Calculated properties

GW (G0W0 from PBE) gives strontium hydride fluoride (space group F$\bar{4}$3m) (-1.5% biaxial strain in the (001) plane) a theoretical E$_{g}$ (direct) of 7.542 eV. GW (G0W0 from PBE) predicts that Rb$_{2}$Mg$_{2}$SbBi (space group P4mm) (+2% uniaxial strain along [001]) has a theoretical E$_{g}$ (direct) of 0.903 eV. HSE06@PBE predicts that HfZrS$_{4}$ (space group P2/m) (+2.25% shear strain between [010] and [100]) has a theoretical E$_{g}$ (direct) of 1.820 eV. PBE0 predicts that Al$_{4}$PSb$_{3}$ (space group Pmm2) (-1% biaxial strain in the (001) plane) has a theoretical E$_{g}$ (direct) of 1.995 eV. GLLB-SC predicts that cesium thallium trichloride (space group Fm$\bar{3}$m) has a theoretical E$_{g}$ (direct) of 2.246 eV. HSEsol predicts that Cu$_{3}$In$_{2}$AlO$_{6}$ (space group P$\bar{3}$m1) has a theoretical E$_{g}$ (direct) of 2.902 eV. B3LYP predicts that Hg$_{6}$SSe$_{2}$Te$_{3}$ (space group P3m1) (remark: doubtful: the k-mesh, or the interpolation on it, may be too coarse) has a theoretical E$_{g}$ (direct) of 0.444 eV. DFT-PBEsol predicts that ZrSiO4 (space group I41md) has a theoretical E$_{g}$ (direct) of 2.927 eV. r²SCAN+D3(BJ) predicts that Cd8S7Se (space group P3m1) has a theoretical E$_{g}$ (direct) of 1.254 eV. hybrid DFT (HSE06) predicts that a sheet of Sb2SeTe2 (+3% biaxial strain in its plane) has a theoretical E$_{g}$ (direct) of 1.139 eV. GW (G0W0 from PBE) predicts that Ruddlesden-Popper strontium orthostannate (space group I4/mmm) has a theoretical E$_{g}$ (direct) of 4.557 eV. When Sr2SnO4 (Cmce) is measured, the optical gap is 4.6 eV (roughly, at an unstated temperature, by optical absorption). WC gives H$_{2}$TaNbO$_{6}$ (space group R$\bar{3}$) a theoretical E$_{g}$ (direct) of 2.559 eV.